DFT results

A Br-on-Cl substitution (next to 2 Cd) in K$_{2}$CdCl$_{4}$ (No. 12) (substituted fraction x = 1/16) was studied in CAM-B3LYP, where its theoretical largest E$_{g}$ near the Fermi energy equals 7.920 eV and its theoretical HOMO-LUMO energy gap ΔE$_{HL}$ equals 7.920 eV.
When undoped AlSb (zincblende, F-43m) is measured, the band gap is 1.65 eV. A Nb-on-Al substitution in aluminum antimonide (AlSb) (substituted fraction x = 1/16) was studied in r2SCAN0, where its theoretical largest E$_{g}$ near the Fermi energy equals 2.370 eV, its theoretical HOMO-LUMO energy gap ΔE$_{HL}$ equals 2.370 eV, its total spin magnetic moment of the cell equals 2 μB and its largest atomic spin magnetic moment equals 1.511 μB.
Within HSE, Sn substituting for Ge (site 2 of 2) in BeZnGe2N4 (I-4) (1 in 10) is found to have a theoretical largest E$_{g}$ near the Fermi energy of 3.587 eV and a theoretical HOMO-LUMO energy gap ΔE$_{HL}$ of 3.587 eV.
Within HSE, a neutral Na vacancy in NaTl$_{3}$Br$_{4}$ (No. 65) (32 atoms per supercell) (remark: doubtful: the k-mesh, or the interpolation on it, may be too coarse) is found to have a theoretical largest E$_{g}$ near the Fermi energy of 2.748 eV.
Within HSE, a neutral Cr vacancy in CsCrTe2 (R3m) (28-atom cell) is found to have a theoretical largest E$_{g}$ near the Fermi energy of 0.616 eV, a theoretical HOMO-LUMO energy gap ΔE$_{HL}$ of 0.000 eV, a total spin magnetic moment of the cell of 15 μB and a largest atomic spin magnetic moment of 3.413 μB.
Within HISS, a Sb-on-P substitution (3-fold site) in Ca$_{3}$Cu$_{2}$Zn$_{2}$P$_{4}$ (No. 164) (substituted fraction x = 1/12) is found to have a theoretical largest E$_{g}$ near the Fermi energy of 0.823 eV and a theoretical HOMO-LUMO energy gap ΔE$_{HL}$ of 0.823 eV.
Within r²SCAN, an Al-on-Zn substitution in Cd$_{2}$ZnS$_{2}$Se (No. 8) (substituted fraction x = 1/5) is found to have a theoretical largest E$_{g}$ near the Fermi energy of 1.594 eV and a theoretical HOMO-LUMO energy gap ΔE$_{HL}$ of 0.000 eV.
Within GGA-PBEsol, a Rb-on-K substitution (next to 6 Bi and 8 K) in K$_{5}$AuBi$_{2}$ (No. 166) (substituted fraction x = 1/20) is found to have a theoretical largest E$_{g}$ near the Fermi energy of 0.333 eV and a theoretical HOMO-LUMO energy gap ΔE$_{HL}$ of 0.333 eV.
Within DD-r2SCANH, MgCdZn$_{6}$O$_{8}$ (No. 6) is found to have a theoretical largest E$_{g}$ near the Fermi energy of 3.272 eV and a theoretical HOMO-LUMO energy gap ΔE$_{HL}$ of 3.272 eV.
A Sr-on-Ba substitution (8-fold site) in tribarium silicate (Ba$_{3}$SiO$_{5}$) (No. 140) (substituted fraction x = 1/12) was studied in BEEF-vdW, where its theoretical largest E$_{g}$ near the Fermi energy equals 3.688 eV and its theoretical HOMO-LUMO energy gap ΔE$_{HL}$ equals 3.688 eV.
Within DD-RSH-CAM, Hf substituting for Ta in Ba4Ta2O9 (P63/m) (1 in 4) is found to have a theoretical largest E$_{g}$ near the Fermi energy of 4.181 eV, a total spin magnetic moment of the cell of 1 μB and a largest atomic spin magnetic moment of 0.777 μB.
When SrHfO3 (cubic perovskite, Pm-3m) is measured, the band gap is 6.1 eV. Within GW (G0W0 from HSE06), SrHfO3 (R-3) is found to have a theoretical largest E$_{g}$ near the Fermi energy of 6.651 eV and a theoretical HOMO-LUMO energy gap ΔE$_{HL}$ of 6.651 eV.
A neutral H vacancy in CsAsH (No. 12) (54 atoms per supercell) was studied in HSE (remark: doubtful), where its theoretical largest E$_{g}$ near the Fermi energy equals 0.664 eV and its theoretical HOMO-LUMO energy gap ΔE$_{HL}$ equals 0.664 eV.
In8TeS3Se4 (Pm) was studied in HSE06+D3(BJ), where its theoretical largest E$_{g}$ near the Fermi energy equals 1.330 eV and its theoretical HOMO-LUMO energy gap ΔE$_{HL}$ equals 1.330 eV.
Within HSE, a Hf-on-Sc substitution in Sc$_{2}$In$_{2}$AlN$_{5}$ (No. 166) (substituted fraction x = 1/8) is found to have a theoretical largest E$_{g}$ near the Fermi energy of 2.352 eV and a theoretical HOMO-LUMO energy gap ΔE$_{HL}$ of 0.000 eV.
Experimentally, undoped NiO (R-3m) has a band gap of 4.0 eV (powder, O K-edge x-ray emission and absorption). Within DD-RSH-CAM, a Ca-on-Ni substitution in nickel oxide (NiO) (No. 166) (substituted fraction x = 1/14) is found to have a theoretical largest E$_{g}$ near the Fermi energy of 4.617 eV, a theoretical HOMO-LUMO energy gap ΔE$_{HL}$ of 4.617 eV, a total spin magnetic moment of the cell of 2 μB and a largest atomic spin magnetic moment of 1.764 μB.